{"compound": "magnesium phosphide", "space_group": "Pn3̄m, No. 224", "system": "-0.75% isotropic strain within the (111) plane", "method": "DFT-PBE", "unit-cell parameter a [Å]": 5.999, "crystal density [g/cm^3]": 2.075, "average nearest-neighbor distance ⟨d_NN⟩ [Å]": 2.591, "shortest P–neighbor distance in the first coordination shell [Å]": 2.589, "largest P–ligand distance in the first coordination shell [Å]": 2.609, "strain perpendicular to the (111) plane [%]": 0.422, "measured": "unstrained Mg3P2 (Ia-3): density = 2.055 g/cm³; unstrained Mg3P2 (Pn-3m): a = 5.92 Å (diffraction)"}
{"compound": "hexagonal Mg2Ni", "space_group": "P6222", "method": "DFT-PBE", "computed energy gap [eV]": 0.00}